Computed values

Calculations on monoclinic Si5GeN8 (Pm) (biaxial ε∥ = +3%, (001) plane) with PBE0@PBE yield a theoretical band gap of 5.6 eV.
Calculations on trigonal Mg4GeSiO8 (P3m1) with PBE0@PBE yield a theoretical band gap of 6.6 eV.
Calculations on In2Si2O7 (C2/m) with GW (G0W0 from PBE) yield a theoretical band gap of 4.7 eV.
Calculations on trigonal CdHgZnS3 (P3m1) (biaxial ε∥ = -1%, (0001) plane) with PBE0@PBE yield a theoretical band gap of 2.1 eV.
Calculations on SnSi5C6 (P3m1) with HSE06@PBE yield a theoretical band gap of 1.8 eV.
With HSE06@PBE, we obtain for In2GaAlO6 (P-6m2) (at 6 GPa) a theoretical band gap of 3.4 eV.
With PBE+D3, we obtain for BaSnGe3O9 (P-6c2) (+3.6% biaxial strain in the (10-10) plane) a theoretical band gap of 2.5 eV.
With GW (G0W0 from LDA), we obtain for tetragonal HfZrSe4 (P-4m2) a theoretical band gap of 0.5 eV.
With DFT (PBE), we obtain for monoclinic YScAl4N6 (Cm) ((001) in-plane biaxial strain of +1.5%, no out-of-plane cell relaxation) a theoretical band gap of 1.4 eV.
Calculations on tetragonal HfZr3O8 (P-4m2) (uniaxial strain ε = -1% along [001]) with r2SCAN meta-GGA yield a theoretical band gap of 4.6 eV.
As measured, C (Fd-3m) has a band gap of 5.6 eV (diamond, 0 K). With HSE06 hybrid DFT, we obtain for diamond (carbon) a theoretical band gap of 5.3 eV.
Calculations on MnZnS2 (Cm) (+1% biaxial strain in the (001) plane, other dimensions held) with r2SCAN+rVV10 yield a theoretical band gap of 2.0 eV.
Calculations on monoclinic GeSi2N4 (P2_1/m) (biaxial ε∥ = +2%, (001) plane) with r2SCAN meta-GGA yield a theoretical band gap of 4.2 eV.
With DFT (PBEsol), we obtain for LiCu3 (I4/mmm) (-1.5% biaxial strain in the (110) plane, other dimensions held) a theoretical band gap of 0.0 eV.
With DFT (PBEsol), we obtain for tetragonal NaMnVF6 (P4_2nm) (biaxial ε∥ = +0.5%, (001) plane) a theoretical band gap of 0.0 eV.
Calculations on trigonal SnZn3O4 (P3m1) with SCAN yield a theoretical band gap of 0.3 eV.
Calculations on KRbAl2Ge2O8 (P3) (+1% biaxial strain in the (0001) plane) with HSE06 hybrid DFT yield a theoretical band gap of 5.3 eV.
Calculations on orthorhombic GeSi2O6 (C222) (biaxial ε∥ = -1%, (100) plane) with optB88-vdW yield a theoretical band gap of 4.5 eV.
Calculations on tetragonal GeZnO2 (P4mm) (external pressure of 6 GPa) with DFT (PBE) yield a theoretical band gap of 1.1 eV.
Calculations on tetragonal Tl2Te5 (I4/m) with r2SCAN meta-GGA yield a theoretical band gap of 0.5 eV.
With RPBE, we obtain for rhombohedral scandium aluminate (ScAlO3) (R3c) (uniaxial strain ε = -3.6% along [0001]) a theoretical band gap of 4.5 eV.
With r2SCAN+D3(BJ), we obtain for rhombohedral BiSbSe3 (R3m) (remark: doubtful: the gap is so narrow that the bands may be crossed or inverted) a theoretical band gap of 0.1 eV.
Calculations on cubic Na3BaLuSe4 (P-43m) (uniaxial strain ε = +1.5% along [001]) with HSE06@PBE yield a theoretical band gap of 3.2 eV.
Calculations on hexagonal WMo3S8 (P-6m2) with GW (G0W0 from PBEsol) yield a theoretical band gap of 1.3 eV.
When unstrained LiO (P63/mmc) is measured, the optical gap is 3.0 eV (powder, 295 K, UV/Vis diffuse reflectance). With DFT (PBE), we obtain for hexagonal lithium peroxide (P6_3/mmc) (uniaxial ε_[11-20] = +1%, ε⊥ = 0) a theoretical band gap of 2.2 eV.
Experiment gives BaTiO3 (Pm-3m) a band gap of 3.41 eV (thermal gap from high-temperature equilibrium conductivity (above 600 C), conductivity minimum vs PO2). With HSE06 hybrid DFT, we obtain for cubic BTO a theoretical band gap of 3.3 eV.
Calculations on rhombohedral YSc2In2N5 (R3m) with r2SCAN meta-GGA yield a theoretical band gap of 1.6 eV.
Experimentally, unstrained MgO (Fm-3m) has a band gap of 7.7 eV (direct, optical). With B3LYP, we obtain for wurtzite MgO (P63mc) (on the lattice of ZnO) a theoretical band gap of 5.8 eV.
With HSE06@PBE, we obtain for InGa3P4 (Cm) a theoretical band gap of 1.9 eV.
When SiO2 (amorphous) is measured, the band gap is 8.9 eV (approximate). Calculations on β-quartz silicon dioxide with WC yield a theoretical band gap of 5.7 eV.
Calculations on rhombohedral InAlPAs (R3m) (biaxial ε∥ = +2%, (10-10) plane) with DFT (PBEsol) yield a theoretical band gap of 0.4 eV.
With DFT (PBE), we obtain for tetragonal MgHgSe2 (P-4m2) a theoretical band gap of 0.7 eV.